As measured, Ni3Sn (Pm-3m) has a volume of 13.03 Å³/atom (diffraction). With PET-OMat-S (machine-learned potential), we obtain for L12 Ni3Sn a mean atomic volume of 12.9 Å3/atom.